Simulation summary

r2SCAN meta-GGA predicts that MgAl2SiO6 in P-1 has a formation energy of -3.17 eV per atom.

r2SCAN meta-GGA gives a (331)-oriented surface of Ti₂NbV intermetallic in Fm3̄m, #225 a work function of 3.83 eV.

r2SCAN+U gives MgMn₅TiP₆O₂₄ in P1, #1 (remark: the magnetic order is undecided) a largest atomic moment of 4.24 μB, a magnetisation of 0.33 T and a lead of parallel spins over the best other order of -1 meV per magnetic atom.

HSE06 hybrid DFT predicts that nickel rhodium oxide (NiRh₂O₄) in Fd3̄m, #227 has a net magnetic moment of 0.00 μB per atom.

r2SCAN meta-GGA predicts that strontium lutetium oxide (Sr₂Lu₂O₅) in Cmcm, #63 has a formation energy of -3.44 eV per atom.

r2SCAN+U gives iron molybdenum oxide (Fe₂MoO₆) in Pbcn, #60 a shear modulus of 58 GPa and a Young's modulus of 159 GPa.

r2SCAN meta-GGA predicts that technetium iron boride (TcFe₂B) in Cmcm, #63 has a net magnetic moment of 0.00 μB per atom.

r2SCAN+rVV10 predicts that Mg2Zn2SiN4 in Pbca has a calculated least direct gap of 1.51 eV.

r2SCAN+rVV10 predicts that zirconium tungsten oxide (ZrWO₅) in C2/m, #12 has a volume of 14.2 Å³ per atom.

r2SCAN meta-GGA predicts that magnesium manganese tungsten nitride (Mg₂MnWN₄) in P6₃/mmc, #194 has a formation energy of -0.96 eV per atom.

r2SCAN meta-GGA gives Cr2GaGe in P4/nmm (remark: the magnetic order is undecided) a largest atomic moment of 2.68 μB, a magnetisation of 0.51 T and a size of the spin polarisation at Fermi level of 27 %.

r2SCAN+U gives Co3AuO6 in P63/mmc a volume of 11.4 Å³ per atom.

r2SCAN meta-GGA gives YCu2 in Imma (no spin) a volume of 17.6 Å³ per atom. As measured, YCu2 (Imma) has a volume of 18.07 Å³/atom (diffraction).

r2SCAN meta-GGA gives manganese iron hafnium nitride (MnFeHfN₃) in Cm, #8 a net magnetic moment of 0.00 μB per atom.

HSE06 hybrid DFT predicts that V2O5 in C2/m has a calculated band gap of 3.54 eV. As measured, V2O5 (Pmmn) has a band gap of 2.3 eV.

r2SCAN meta-GGA predicts that BaCo₄Pt₂ intermetallic in P3̄, #147 (remark: the magnetic order is undecided) has a net magnetic moment of 1.06 μB per atom.

r2SCAN+rVV10 predicts that Ru₂P₂Se in P2₁, #4 (remark: the magnetic order is undecided) has a net magnetic moment of 0.00 μB per atom.

G0W0 with spin-orbit coupling predicts that Bi2ZnTiO6 in Cm has a calculated band gap of 2.80 eV.

r2SCAN+rVV10 gives scandium indium sulfide (ScIn₃S₆) in I4₁/amd, #141 a density of 4.13 g/cm³, an energy above competing phases of 26 meV/atom and a cohesive energy of 4.17 eV/atom.

r2SCAN meta-GGA gives Tl₃HSe₂O₈ in C2/m, #12 a volume of 16.8 Å³ per atom.

r2SCAN+rVV10 gives BeLi₂GeO₄ in C222₁, #20 a bulk modulus of 109 GPa.

r2SCAN+U gives cerium manganese chloride (CeMnCl₆) in P2/c, #13 a largest altermagnetic splitting of 0.11 eV, a mean altermagnetic splitting of 0.018 eV and a lead of the best altermagnetic order over the best other of 0.9 meV per magnetic atom.

PBEsol+DMFT at 600 K with a fixed double counting predicts that vanadium gallium carbide (V₈GaC₄) in C2/m, #12 has a magnetic ions' share of the states at the poorer edge of the gap by DMFT, taken as 0 if there is no gap or a wide band sets it of 0.00 %.

r2SCAN meta-GGA predicts that TiAlSi2C3N in P3m1 has a bulk modulus of 224 GPa.